{"formula": "Pb₂CdPd₃", "sg": "P6/mmm", "xc": "r2SCAN meta-GGA", "V/N [Å^3/atom]": 22}
{"formula": "BeBaBP₂", "sg": "Pmc2₁", "xc": "r²SCAN, for the best-conducting or the mean polarisation", "lowest plasmon energy (best-conducting or mean polarization) [eV]": 1.43}
{"formula": "AlNaTe₂", "sg": "Pna2₁", "xc": "r²SCAN+rVV10", "calculated direct band gap [eV]": 2.75}
{"formula": "Mo₂Hg₂O₇", "sg": "P1̄", "xc": "r2SCAN meta-GGA", "calculated EP at the smallest direct gap [eV]": 0.04}
{"formula": "LiAsF6", "sg": "R-3", "xc": "r²SCAN, of the electrons alone", "n": 1.412, "double refraction": 0.000}
{"formula": "CuCaSi", "sg": "P6₃/mmc", "xc": "r2SCAN meta-GGA", "optical transmission window width above the lowest-energy plasmon [eV]": 0.00, "hyperbolic window width ΔE [eV]": 0.25, "C*ab": 5, "L*": 85, "a* (CIE 1976 L*a*b*)": -5, "CIE b*": 1}
{"formula": "TcVO₆", "sg": "P1", "xc": "HSE06 hybrid DFT", "calculated band-gap energy [eV]": 1.9}
{"formula": "Ti₃La₂BaO₁₀", "sg": "Cmcm", "measured": "Ti3La2BaO10 (C222): band gap 3.33 eV (powder, diffuse reflectance)", "xc": "HSE06 hybrid DFT", "calculated band-gap energy [eV]": 3.6}
{"formula": "Zn₂Rh", "sg": "P4/mmm", "xc": "r2SCAN meta-GGA", "ΔEf [eV atom⁻¹]": -0.4}
{"formula": "La2GeI2", "sg": "R-3m", "xc": "r²SCAN+D4", "magnetic moment per atom [μB/atom]": 0.0}
{"formula": "ScZnSi", "sg": "P-6m2", "xc": "r²SCAN+rVV10", "hyperbolic window width ΔE [eV]": 0.00, "C*ab": 1, "L*": 75, "a* (CIE 1976 L*a*b*)": 0.00, "CIE b*": 1, "minimum plasma energy over polarizations [eV]": 4.19}
{"formula": "rock-salt AgBr", "sg": "Fm-3m", "xc": "HSE06 with spin-orbit coupling", "HSE06 direct–fundamental gap difference including SOC [eV]": 1.81, "HSE06 energy gap without minus with spin-orbit interaction [eV]": 0.11}
{"formula": "CdB21N21", "sg": "P-6", "case": "gap: G0W0", "xc": "the Bethe-Salpeter equation (on r²SCAN's bands)", "BSE-calculated electron–hole binding energy of the lowest-lying spin-singlet exciton [eV]": 1.275, "total oscillator strength of the first bright excitonic transition [per nm³]": 1.93, "oscillator strength of the first bright exciton along its strongest polarization direction [per nm³]": 2.9, "exciton singlet–triplet splitting [meV]": 1652.6}
{"formula": "ReLi₄NaO₆", "sg": "C2", "xc": "r2SCAN meta-GGA", "highest hole effective mass in any crystal direction [mₑ]": 7.33, "splitting between the top two valence bands at the VBM [eV]": 0.14, "minimum energy separation to the next conduction band for states near the CBM [eV]": 0.20, "smallest energy separation to the next band among states near the valence band maximum [eV]": 0.01, "energy of the lowest opposite-spin conduction state above the conduction band minimum [eV]": 0.00, "energy separation between the VBM and the opposite-spin valence band edge [eV]": 0.00}
{"formula": "BiSeBr (bismuth selenide bromide)", "sg": "Pnma", "xc": "r²SCAN+D4", "static dielectric constant": 35}
{"formula": "Nb₃ZrC₄", "sg": "P3̄m1", "xc": "r2SCAN meta-GGA", "ρ_calc [g/cm3]": 7.46, "energy relative to competing phases [meV per atom]": 51, "cohesive energy [eV atom⁻¹]": 7.63, "total DOS at the Fermi energy [per eV per atom]": 0.46}
{"formula": "GeH₃Cl (germyl chloride)", "sg": "Cmc2₁", "xc": "rev-vdW-DF2", "V/N [Å^3/atom]": 16}
{"formula": "La2ThB6C3", "sg": "R-3m", "xc": "r²SCAN+rVV10, from the Fermi surface", "direction-averaged plasma frequency [eV]": 4.00}
{"formula": "Ni₂PrAs₂", "sg": "I4/mmm", "xc": "a learned potential, Reuss's bound at 300 K, on a structure that the potential relaxed and DFT didn't", "Reuss bulk modulus at 300 K from a machine-learning interatomic potential [GPa]": 114.4}
{"formula": "Pb₃TlSe₃F", "sg": "P3m1", "xc": "r²SCAN+rVV10", "ρ_calc [g/cm3]": 8.34, "energy relative to competing phases [meV per atom]": 42, "cohesive energy [eV atom⁻¹]": 3.52}
{"formula": "AgNa₂SbS₃", "sg": "P2₁/m", "xc": "r2SCAN meta-GGA", "larger of the average electron and hole effective masses [mₑ]": 1.26, "mean effective mass ratio max(me*, mh*)/min(me*, mh*)": 1.72}
{"formula": "BeSrPF", "sg": "P4/nmm", "case": "temperature: 300", "xc": "PET-OMat, anharmonic (SCPH), on a structure that the potential relaxed and DFT didn't", "static frequency of the softest supercell mode at 300 K from SCPH with an MLIP [cm⁻¹]": 51, "static-limit frequency of the lowest-lying mode that doubles the unit cell, from SCPH at 300 K with a machine-learned force field [cm⁻¹]": 51, "degree of anharmonicity σ at 300 K from SCPH with a machine-learning potential": 0.27, "vibrational free energy at 300 K from SCPH with a machine-learned potential [meV per atom]": 12.7, "temperature above which the structure is dynamically stable by SCPH with a machine-learning interatomic potential [K]": 0.0}
{"formula": "SnSb2Te3I2", "sg": "R-3m", "xc": "r²SCAN+rVV10 with independent particles and HSE06's gap", "IPA optical dielectric constant": 19.72, "spread in the absorption edge across light polarizations [eV]": 0.00, "α at λ = 589 nm [per μm]": 62.90}
{"formula": "SnTlKTe₅", "sg": "I4/mcm", "xc": "r²SCAN+rVV10", "ρ_calc [g/cm3]": 6.14, "energy relative to competing phases [meV per atom]": 8, "cohesive energy [eV atom⁻¹]": 2.84}
{"formula": "NiLiRbF₆", "sg": "F4̄3m", "case": "temperature: 300", "xc": "PET-OMAD, anharmonic (SCPH), static frequency at 300 K (on a structure that the potential relaxed and DFT didn't)", "static frequency of the lowest-lying zone-centre optic mode at 300 K by SCPH with a machine-learning interatomic potential [cm⁻¹]": 95}
{"formula": "TaNa₇As₄", "sg": "P4̄3m", "xc": "HSE06 hybrid DFT", "calculated band-gap energy [eV]": 1.6}
{"formula": "Tl3ScCl6", "sg": "Fm-3m", "xc": "r2SCAN meta-GGA", "effective electron mass mn* in the direction of lowest mass [mₑ]": 1.092, "electron effective mass in the heaviest direction [mₑ]": 1.092, "m*_DOS,e [mₑ]": 2.939, "energy separation to the next conduction band at the CBM [eV]": 0.40, "lowest hole effective mass in any crystal direction [mₑ]": 0.742, "highest hole effective mass in any crystal direction [mₑ]": 0.742}
{"formula": "Cu₂LiSi", "sg": "Fm3̄m", "xc": "DFT (PBE)", "spin polarization P of the electric current (P < 0 for minority spin) [%]": 0.0}
{"formula": "In₇Pd₈Nb₃", "sg": "P4/mmm", "xc": "r2SCAN meta-GGA", "ΔEf [eV atom⁻¹]": -0.5}
{"formula": "NiYSb", "sg": "F4̄3m", "xc": "r2SCAN meta-GGA", "calculated band-gap energy [eV]": 0.4}
{"formula": "matlockite-type barium fluoride bromide", "measured": "band gap 8.3 eV (excitation spectrum threshold)", "xc": "HSE06 hybrid DFT", "calculated band-gap energy [eV]": 6.1}
{"formula": "InCsSiO₄", "sg": "Pna2₁", "xc": "r²SCAN+rVV10", "calculated band-gap energy [eV]": 3.7}